DFT results

At the rVV10 level, Hf3NbS8 (P-3m1) shows a lowest optical phonon at the zone centre (negative if imaginary) of 60.75 cm⁻¹.
At the GFN1-xTB (tight binding) level, InGa2AlP3Sb (Cm) shows a volume of 24 Å³/atom.
At the PBEsol level, lanthanum sulfide chloride (LaSCl) (Pnma) shows a volume of 23 Å³/atom. When LaSCl (Pbcm) is measured, the volume is 28.01 Å³/atom (diffraction).
According to r²SCAN, CaSrNF (R3m) has a volume of 18 Å³/atom.
According to r²SCAN, B2PAs (I-42d) (-4.5% uniaxial strain along [110], other dimensions held) has a mean distance to the nearest neighbour of 1.946 Å, a shortest distance from B to its first shell of neighbours of 1.922 Å and a longest distance from B to its first shell of neighbours of 2.056 Å.
At the PBEsol level, Si5Sn (I-4m2) shows a shear modulus (Hill average) of 50.71 GPa, a Young's modulus (Hill average) of 126.0 GPa, an elastic constant C11 of 156.2 GPa, an elastic constant C12 of 33.35 GPa and an elastic constant C13 of 55.54 GPa.
According to PBEsol, Pd3Ga2B (Pmm2) has a longitudinal speed of sound in a polycrystal of 4.911 km/s, a transverse speed of sound in a polycrystal of 2.231 km/s and an elastic Debye temperature of 313.3 K.
At the r²SCAN level, KRbMgZn2Se4 (Cm) shows an energy of formation of -1.2 eV/atom.
At the HSE06 level, SrCaZrPbO6 (R3) shows a calculated band gap of 3.9 eV.
According to MACE-MPA-0 (machine-learned potential), Tl3H2F (Immm) (at 1.5 GPa) has a volume of 20 Å³/atom.
According to r²SCAN, In3GaP4 (Pm) has an energy of formation of -0.4 eV/atom.
According to r²SCAN, Sc2InAlN4 (P3m1) (on the lattice of Sc2GaAlN4) has a calculated smallest direct gap of 2.419 eV.
According to r2SCAN+rVV10, CdZn3S3Se (R3m) has a mean electron mass of 0.17 m_e.
According to r2SCAN+SOC, PtRhCuAl3 (I4/mmm) (remark: doubtful: the cell and its end members may not have kept one structure) has an energy of mixing from Rh2CuAl3 and Pt2CuAl3 in the P4/mmm structure of 7.865 meV/atom.
At the PBEsol+SOC level, LaMn2O6 (P-31m) shows a density of states within about 0.2 eV of the Fermi level of 0.453 states/eV per atom, a largest spin moment on one atom of 2.343 μB and a largest orbital moment on one atom, in size of 0.024 μB.
According to r²SCAN, GeSi7 (P3m1) (-1.5% biaxial strain in the (10-10) plane, other dimensions held) has an energy relative to the unstrained cell of 7.237 meV/atom and a mean in-plane stress, positive in tension of -3.877 GPa.
According to PBEsol, InGa4N5 (Imm2) has a volume of 12 Å³/atom.
At the AM05 level, Pb3GeO6 (R-3) (on the lattice of Pb3SnO6) shows a calculated band gap of 0.2 eV.
According to SevenNet-l3i5 (machine-learned potential), Sr2TaNbO7 (Cm) (-3% biaxial strain in the (001) plane) has an energy relative to the unstrained cell of 8.692 meV/atom and a mean in-plane stress, positive in tension of -2.627 GPa.
At the HSE06 level, lanthanum niobate (LaNbO4) (P2/c) shows a calculated smallest direct gap of 5.211 eV. Measurements on LaNbO4 (monoclinic fergusonite, C2/c) find a band gap of 4.35 eV (powder, UV-vis diffuse reflectance).
According to r2SCAN+D3(BJ)-ATM, MgIn2SnN4 (I-42m) has an energy of formation of -0.3 eV/atom.
At the MS2 level, AgScSe2 (I-42d) shows a hole mass (harmonic mean over directions) of 1.424 m_e.
According to HSE06, Y4Sc2WO12 (P1) has a highest zone-centre vibration of the computed cell of 834.8 cm⁻¹ and an energy of mixing from Sc6WO12 and Y6WO12 in the R-3 structure of 10.81 meV/atom.
At the PBEsol level, MoAu (Pmmn) (on the lattice of TaAu) (remark: doubtful) shows a mean Fermi velocity of 3.448 10⁵ m/s.